C10H12P2O4 in P-1 was studied in MGGAC, where its theoretical E_gap equals 4.31 eV. V10Ru in C2/m was studied in r2SCAN+rVV10, where its theoretical E_gap equals 0.00 eV. CoPd5 in R32 (pressure: 12 GPa) was studied in LDA, where its theoretical E_gap equals 0.00 eV. Within EV93, BaNb2O6 in Pmma ((010) plane strained biaxially by -0.8%) is found to have a theoretical E_gap of 2.11 eV. When unstrained BaNb2O6 (C2221) is measured, the band gap is 3.77 eV (powder, diffuse reflectance). Within r²SCAN, Y2Co8SiGe in Immm is found to have a theoretical E_gap of 0.00 eV. Pt5Pd in P4/mmm was studied in BLYP, where its theoretical E_gap equals 0.00 eV. Within LDA, SrLaSn4 in P2/m is found to have a theoretical E_gap of 0.00 eV. Hf2Ta3Si4 in P2_1/c was studied in HSE12+SOC, where its theoretical E_gap equals 0.00 eV. InSc2Al4N7 in R3m (-2% biaxial strain in the (0001) plane) was studied in HSE, where its theoretical E_gap equals 2.58 eV. Al6NP4As in P3m1 was studied in sX-LDA, where its theoretical E_gap equals 0.55 eV. PdInSb4 in P4/mmm (in the PdAgSb4 lattice) was studied in HSE, where its theoretical E_gap equals 0.00 eV. Within HSE, Be2CdSe3 in Cc (in the Be2ZnSe3 lattice) is found to have a theoretical E_gap of 3.37 eV. La2YCu3O6 in C2/m (under biaxial strain of +3% in the (001) plane, other dimensions fixed) was studied in HSE, where its theoretical E_gap equals 3.89 eV. Sn5S2Se2Te in R3m was studied in r²SCAN, where its theoretical E_gap equals 0.27 eV. Within HISS, MnFeNi4Ga2 in P4/mmm (+1% [001] uniaxial strain) (remark: doubtful: it relaxed to a cell whose proportions differ from the given one's by over 8%) is found to have a theoretical E_gap of 0.00 eV. Within HSEsol, SrLaAgSe3 in C2/m ((010) plane strained biaxially by +1.5%) is found to have a theoretical E_gap of 1.64 eV. Within WC, WNi7 in P-6m2 (+3% [1-100] uniaxial strain) is found to have a theoretical E_gap of 0.00 eV. Within DD-RSH-CAM, SiH8 in I-4m2 (pressure: 1 GPa) is found to have a theoretical E_gap of 10.74 eV. Cs2CdSbH in P2_1/m was studied in GGA-PBEsol, where its theoretical E_gap equals 1.39 eV. Ti4Pd3Au in Pm (on the lattice of Zr4Pd3Au) was studied in r2SCAN+D3(BJ)-ATM, where its theoretical E_gap equals 0.00 eV. MnNiSb2 in P-3m1 was studied in AM05 (remark: not the ground state), where its theoretical E_gap equals 0.00 eV. Within LAK, MoWB4 in R-3m (ordered, space group R-3m, 14% unlike pairs) is found to have a theoretical E_gap of 0.00 eV. Li2HPS4 in P1 (-2% [100] uniaxial strain) was studied in r2SCANh, where its theoretical E_gap equals 3.57 eV. Cu4SiGeS6 in P1 was studied in MS2, where its theoretical E_gap equals 0.75 eV. Ga3Al2P4Sb in Imm2 ((001) plane strained biaxially by +1.5%) was studied in MN15, where its theoretical E_gap equals 2.86 eV. Na2Ta2Se3S in P3m1 (-1% biaxial strain in the (0001) plane) was studied in B1WC, where its theoretical E_gap equals 1.14 eV. HHgOF in Pmn2_1 was studied in SCAN0, where its theoretical E_gap equals 2.64 eV. Within optB88-vdW, RuO4 in C2/c (under biaxial strain of +2% in the (001) plane, other dimensions fixed) is found to have a theoretical E_gap of 2.34 eV. C14H8N2Se3 in Pca2_1 (pressure: 2 GPa) was studied in DSH (remark: doubtful: differences from other cells or methods may come from unequal k-meshes, smearings or other settings), where its theoretical E_gap equals 2.40 eV. Within LDA (VWN), ZrPd5Ag2 in I4/mmm is found to have a theoretical E_gap of 0.00 eV. Within HSE, CoPt3Ni3 in Imm2 is found to have a theoretical E_gap of 0.00 eV. Within LDA, LiFePb2O6 in I4/m is found to have a theoretical E_gap of 0.00 eV.